DFT results

Crystal	Space group	System	Method	Remark	Computed electronic band gap [eV]	observed
BaAgSi	P63/mmc	-	HSE06	-	0.00	-
cubic palladium diselenide	-	-	PBEsol+DMFT	-	0.00	PdSe2 (layered pentagonal, Pbca): band gap 0.5 eV (optical transmission and reflection)
Hf2TaAu(110) slab	P4/mmm, tetragonal	film 4.7 angstroms in thickness	r2SCAN	-	0.00	-
GeTe2 (germanium ditelluride)	I-42d, tetragonal	(110) slab, film 12.3 angstroms in thickness	PBEsol	-	0.00	GeTe2 (phase not stated): optical gap 0.81 eV (film, annealed at 160 °C, partly crystallised, Tauc plot)
SbSe2	R-3m, rhombohedral	2D form, 4L	HSE06+D3(BJ)	-	0.00	-
Ta2Ru	I4/mmm	(001) surface, 14.5 Å film	HISS+SOC	-	0.00	-
YAu2(001) slab	I4/mmm, tetragonal	film 4.5 angstroms in thickness	HSEsol	-	0.00	-
Mg3AuAg2	-	(101) film, about 9 Å thick ({310} on the underlying cubic axes), with Cd for the outermost Ag	PBEsol	-	0.00	-
Cs2MgBr2Cl2	I4/mmm, tetragonal	-	revPBE0	-	6.17	-
Ag2HgSiS3Te(010) slab	Cm, monoclinic	film 7.9 angstroms in thickness	HSEsol	-	2.29	-
UCu2P2(11-20) slab	P-3m1, trigonal	film 5.8 angstroms in thickness	HSE06	doubtful	0.59	-
A15 trimolybdenum silicide	-	-	PBEsol+DMFT	-	0.00	band gap 0 eV (a metal, no gap)